First-principles data

crystal	symmetry	case	observed	theory	remark	cell volume per atom [Å3/atom]
AgScF4	R-3m, #166	-	-	GGA-PBE	-	13.7
LiCuNiF4	Imma, #74	-	-	PBE+U	-	11.7
SnO2	Pbca, #61	-	SnO2 (P42/mnm): volume 11.91 Å³/atom (diffraction)	GGA-PBEsol	-	12.7
LaBiIn2O6	R32	-	-	MACE-MPA-0 (machine-learned potential)	-	14.4
SrFeCO2	P4/mmm, #123	(100) biaxial strain, ε = +2.4%	-	DFT-LDA	-	11.3
AlB7As8	Pmm2, #25	-	-	GFN1-xTB (tight binding)	doubtful: it relaxed to a cell whose proportions differ from the given one's by over 8%	17.4
Li3Na	Fm-3m, #225	-	-	DFT-LDA	-	22.5
RbAuC2N2	R-3, #148	-	RbAuC2N2 (C2/c): volume 22.07 Å³/atom (diffraction)	revPBE	-	29.3
Ga2Al3As4Sb	R3m	+2.4% biaxial strain in the (10-10) plane	-	PET-OMat-S (machine-learned potential)	-	25.8
Rb4ZrSe4	P-43m, #215	(110) biaxial strain, ε = -1%	-	GGA-PBEsol	-	36.5
TaWC	P3m1, #156	-	-	LAK	-	13.3
Lu2ScAlO6	I4/m, #87	-	-	GGA-PBEsol	-	10.9
Au3Cu3Sn2	P-6m2, #187	-	-	GGA-PBEsol	-	16.6
SnGe	P6_3mc, #186	ε_[0001] = +1.2%, uniaxial	-	PW91	-	30.0
Cd4HfSnO8	P2/m, #10	at 2.5 GPa	-	SevenNet-l3i5 (machine-learned potential)	-	13.1
SrPd2As2	P4/mmm	-	-	PET-OMat-S (machine-learned potential)	-	20.5